crystal & space group & case & method & remark & result & measured \\
\hline
Rb3FeO3 & C2/m & F on the O site (5-fold site), 1 of 12 replaced & r2SCAN meta-GGA & - & substitutional energy -0.96 eV & - \\
Fr4RbBr5 & Immm & - & HISS & - & electron effective mass 0.35 m0 & - \\
TaPd2(010) slab & Immm & t_film = 3.8 Å & HISS & doubtful: it includes the strain energy of another functional's geometry & surface energy 2.52 J/m² & - \\
PtAg3(311) slab & Pm-3m & t_film = 4.8 Å & HSE06 hybrid DFT & doubtful & vacuum work function 4.32 eV & - \\
Sc3RhAl3Si2(10-10) slab & P-62m & t_film = 17.1 Å & r2SCAN meta-GGA & - & surface energy 1.54 J/m² & - \\
1T-NbS2 & P-3m1 & N on the S site, 1 of 18 replaced & OFR2 & - & DOS within ~0.4 eV of E_F 0.453 states/eV per atom & - \\
In3GaAl4N8 & P3m1 & neutral N vacancy defect (site 7 of 8), relative to the pure elements, supercell of 48 atoms & r2SCAN+D4 & - & defect formation energy 2.04 eV & - \\
Ti2Pt2GeSi & Pm & As on the Si site (site 3 of 4), 1 of 8 replaced & r2SCAN meta-GGA & - & length of lattice vector a 10.24 angstrom; b lattice parameter 4.180 angstrom; length of lattice vector c 10.24 angstrom; average distance from the dopant site to its 4 nearest neighbors 2.592 angstrom; change in cell volume per atom 0.329 % & - \\
In3Ga2Te5 & C2/m & neutral antisite Te on the Ga sublattice, 30 atoms per supercell & DFT-LDA & - & DOS within ~0.4 eV of E_F 0.434 states/eV per atom & - \\
HgZnSTe & I212121 & neutral Hg vacancy defect, 32 atoms per supercell & HSE06 hybrid DFT & - & calculated largest E_g near the Fermi energy 1.470 eV; calculated occupied-unoccupied gap 1.470 eV & - \\
Mg2Cd3STe4 & R3m & (11-20) surface, 6.7 Å film & TM & doubtful: it includes the strain energy of another functional's geometry & surface energy 0.35 J/m² & - \\
BaUSi2O8 & Cmcm & Ga on the Si site, 1 of 4 replaced & PBEsol+U & - & total magnetization of the cell 1 μ_B; maximum local spin moment 0.180 μ_B & - \\
Fe6Co2PtNi & P4mm & - & PET-OMat-S (machine-learned potential) & - & bulk modulus B_0 169 GPa & - \\
Sc2Se2Te(100) slab & Immm & t_film = 3.9 Å & DFT (PBEsol) & - & surface energy 0.67 J/m² & - \\
CuHf2Bi3 & P-4m2 & neutral Bi interstitial, 24-atom cell & r2SCAN+SOC & - & DOS within ~0.4 eV of E_F 0.406 states/eV per atom & - \\
SrCaNI & R-3m & - & DFT (PBEsol) & - & electron effective mass 0.50 m0 & - \\
GaAl4PAs4(100) slab & Imm2 & t_film = 4.0 Å & r2SCAN meta-GGA & - & surface energy 0.69 J/m² & - \\
LaScGeO5 & C2/c & - & vdW-DF2 & doubtful: it includes the strain energy of another functional's geometry & formation energy -3.14 eV atom⁻¹ & - \\
Ge10Sn3SiC2 & Cm & - & DFT (PBEsol) & - & DOS within ~0.4 eV of E_F 0.186 states/eV per atom; Ge5Si2C–Ge5Sn2C mixing energy (Cmm2 endmembers as reference) 13.93 meV/atom & - \\
CaAg2GaS4 & I-42m & O on the S site, 1 of 16 replaced & r2SCAN meta-GGA & - & DOS within ~0.4 eV of E_F 0.226 states/eV per atom & - \\
Sr2ZnGa4Al3 & P-4m2 & neutral antisite Al on the Ga sublattice (site 1 of 3), relative to the pure elements, supercell of 30 atoms & optPBE-vdW & doubtful: it includes the strain energy of another functional's geometry & defect formation energy 0.16 eV & - \\
RbCuO2(100) slab & Cmcm & t_film = 12.1 Å & HSE06 hybrid DFT & - & surface energy 0.23 J/m² & - \\
M-YNbO4 & - & Ni on the Nb site, 1 of 4 replaced & r2SCAN meta-GGA & - & length of lattice vector a 6.864 angstrom; b lattice parameter 10.89 angstrom; length of lattice vector c 4.991 angstrom; average distance from the dopant site to its 4 nearest neighbors 1.823 angstrom; change in cell volume per atom -2.655 % & - \\
Al3B2P4As(010) slab & Cm & t_film = 3.6 Å & PBEsol+D3(BJ) & - & EA 3.97 eV & - \\
Mg2Rh2Si & P4/mbm & - & r2SCAN+SOC & doubtful: it includes the strain energy of another functional's geometry & formation energy -0.68 eV atom⁻¹ & - \\
D03 Fe3Ga & Fm-3m & Hg substituting for Ga, 25% Hg & DFT (PBEsol) & doubtful: the average over energy may be far from the value at the Fermi level itself, and can even change the other way & DOS within ~0.4 eV of E_F 0.970 states/eV per atom; spin polarisation near the Fermi level -33.35 % & - \\
α-PbO2-type SnO2 & - & - & RS-DDH & - & calculated largest E_g near the Fermi energy 3.863 eV; calculated occupied-unoccupied gap 3.863 eV & SnO2 (Pbcn): band gap = 3.74 eV (film, optical transmission) \\
Ag3InP2O8 & C2/m & - & r2SCAN meta-GGA & - & formation energy -1.71 eV atom⁻¹ & - \\
CsLiMgS2(100) slab & I-4m2 & t_film = 6.2 Å & HSE06 hybrid DFT & - & calculated bandgap 2.52 eV & - \\
KBaBi & P63/mmc & - & HSE12s & - & calculated bandgap 0.31 eV & - \\
CaV4O10 & Pm & Zr on the vanadium site (site 1 of 4), 1 of 8 replaced & BEEF-vdW & doubtful: it includes the strain energy of another functional's geometry & substitutional energy -1.92 eV & - \\
γ-TiAl & P4/mmm & Mo substituting for Al, 1 in 16 & rev-vdW-DF2 & - & DOS within ~0.4 eV of E_F 0.864 states/eV per atom & - \\